{"compound": "Pb9Gd2La", "space_group": "P-3m1", "method": "HISS", "magnetic moment per atom [μ_B/atom]": 1.21}
{"compound": "ZnS (zinc sulfide)", "space_group": "P3m1", "method": "PET-OMAD-S+D3(BJ) (machine-learned potential)", "remark": "without LO-TO splitting", "maximum zone-center phonon frequency (no LO-TO splitting) [1/cm]": 352, "expt.": "ZnS (F-43m): highest zone-centre phonon 277.5 cm⁻¹ (16 K, Raman scattering)"}
{"compound": "RuCoAl2", "space_group": "Cmmm", "method": "PBEsol", "frequency of the lowest Γ-point optical mode (negative values denote imaginary frequencies) [1/cm]": 170.6, "dimensionless electron–phonon coupling λ_el-ph": 0.230, "electron mean free path at 300 K [nm]": 13.57}
{"compound": "BaLi2S2", "space_group": "I4/mmm", "method": "HSE06", "ΔE_f [eV per atom]": -1.76}
{"compound": "Ga5InP3Sb3", "space_group": "P3m1", "method": "PET-OMat-S (machine-learned potential)", "average volume per atom [Å3/atom]": 26.2}
{"compound": "MoTi2B6", "space_group": "P6/mmm", "method": "HSE06", "computed VBM–CBM gap [eV]": 0.00}
{"compound": "ordered Zn0.75Cd0.25P2", "space_group": "P1", "method": "PBEsol", "computed VBM–CBM gap [eV]": 1.15}
{"compound": "BaCu2In", "space_group": "R-3m", "method": "optB88-vdW", "ΔE_f [eV per atom]": -0.20}
{"compound": "Cu2WTiGe4", "space_group": "P4mm", "method": "PET-OMat-S (machine-learned potential)", "frequency of the lowest Γ-point optical mode (negative values denote imaginary frequencies) [1/cm]": 81.41}
{"compound": "MoScN3", "space_group": "Cmcm", "method": "PBEsol", "computed VBM–CBM gap [eV]": 0.31}
{"compound": "PbCdSn2Se4", "space_group": "P2/m", "system": "-0.8% biaxial strain in the (001) plane", "method": "r2SCAN", "first-shell Cd bond distance (max.) [Å]": 2.917, "out-of-plane strain ε_⊥ for the (001) orientation [%]": 0.851}
{"compound": "Ca4Cl5F3", "space_group": "Pm", "method": "r²SCAN+D3(BJ)-ATM", "remark": "doubtful", "hole effective mass (harmonic mean over directions) [m0]": 4.231}
{"compound": "Cu3Pt2", "space_group": "R-3m", "system": "+1.2% isotropic strain within the (0001) plane", "method": "HSE06", "near-Fermi-level density of states (DOS, window half-width ≈ 0.2 eV) [states/eV per atom]": 0.286, "strain energy [meV atom⁻¹]": 4.742, "mean in-plane stress σ_∥ (positive = tensile) [GPa]": 4.523}
{"compound": "WV3Si2C2", "space_group": "P3m1", "method": "PBEsol", "remark": "doubtful", "e-ph resistivity at 300 K (I ∥ c) [micro-ohm cm]": 57.75}
{"compound": "ordered Sr0.5Ca0.5Bi2O4", "space_group": "Cm", "system": "+2.4% isotropic strain within the (100) plane", "method": "HSE06+D3(BJ)", "computed direct band gap [eV]": 3.828}
{"compound": "AgCu3Cl4", "space_group": "I-42m", "method": "HSE06", "frequency of the lowest Γ-point optical mode (negative values denote imaginary frequencies) [1/cm]": 35.50}
{"compound": "RbTlPdF3Br", "space_group": "Pm", "method": "evGW0@r²SCAN", "computed VBM–CBM gap [eV]": 4.64}
{"compound": "TiSi2C3", "space_group": "P3m1", "system": "external pressure of 5 GPa", "method": "PBEsol on HSE06 bands+SOC", "directionally averaged hole mobility at 300 K [cm²/Vs]": 100.3, "hole mobility along the c axis at 300 K [cm²/Vs]": 50.53}
{"compound": "PbSi2", "space_group": "P2/m", "method": "PBEsol", "near-Fermi-level density of states (DOS, window half-width ≈ 0.4 eV) [states/eV per atom]": 0.204}
{"compound": "ordered AlP0.5As0.5", "space_group": "R3m", "system": "+2.25% isotropic strain within the (0001) plane", "method": "r2SCAN", "cell parameter a [Å]": 4.029, "c-axis lattice parameter [Å]": 19.11, "ρ_calc [g/cc]": 2.965, "average distance from each atom to its closest neighbor [Å]": 2.410, "shortest P nearest-neighbour distance [Å]": 2.373, "first-shell P bond distance (max.) [Å]": 2.435}
{"compound": "Pb3S2Se", "space_group": "I4/mmm", "system": "external pressure of 2 GPa", "method": "PBEsol", "remark": "without LO-TO splitting", "maximum zone-center phonon frequency (no LO-TO splitting) [1/cm]": 194}
{"compound": "GeSb2Te4 (GST124)", "space_group": "R3m", "system": "+2.25% [1-100]/[0001] shear strain", "method": "r²SCAN+rVV10", "frequency of the lowest Γ-point optical mode (negative values denote imaginary frequencies) [1/cm]": 34.97}
{"compound": "TiNb5", "space_group": "C2/m", "method": "r2SCAN", "near-Fermi-level density of states (DOS, window half-width ≈ 0.2 eV) [states/eV per atom]": 1.488}
{"compound": "BiIn2SbSe4Te2", "space_group": "Cm", "method": "HSE06+D3(BJ)", "average volume per atom [Å3/atom]": 26.9}
{"compound": "AlZnPdRh", "space_group": "P4mm", "system": "uniaxial [110] strain of +3%, laterally clamped", "method": "PET-MAD-S 1.6 (machine-learned potential)", "strain energy [meV atom⁻¹]": 9.902, "uniaxial stress σ (positive in tension) [GPa]": 7.532}
{"compound": "Zn7CaO8", "space_group": "P3m1", "system": "+0.75% isotropic strain within the (10-10) plane", "method": "HSE06", "computed VBM–CBM gap [eV]": 2.78}
{"compound": "InIrOsTi", "space_group": "F-43m", "method": "PET-OMAD-S (machine-learned potential)", "ΔE_f [eV per atom]": -0.32}
{"compound": "ordered ZnS0.25Se0.5Te0.25", "space_group": "Pmm2", "method": "LDA", "computed VBM–CBM gap [eV]": 1.01}
{"compound": "BaPd2P2", "space_group": "P4/mmm", "method": "PBEsol", "ΔE_f [eV per atom]": -0.86}
{"compound": "ordered GaAs0.75Sb0.25", "space_group": "R3m", "method": "B3LYP", "computed VBM–CBM gap [eV]": 0.58, "expt.": "GaAs0.75Sb0.25 (alloy, F-43m): band gap 1.08 eV (film, 300 K, photoemission)"}
{"compound": "ordered Rb2PtSTe0.5Se0.5", "space_group": "Cm", "method": "AK13", "computed direct band gap [eV]": 2.082}
{"compound": "CaCs2Cl2I2", "space_group": "I4/mmm", "method": "r2SCAN", "ε(0)": 6.0}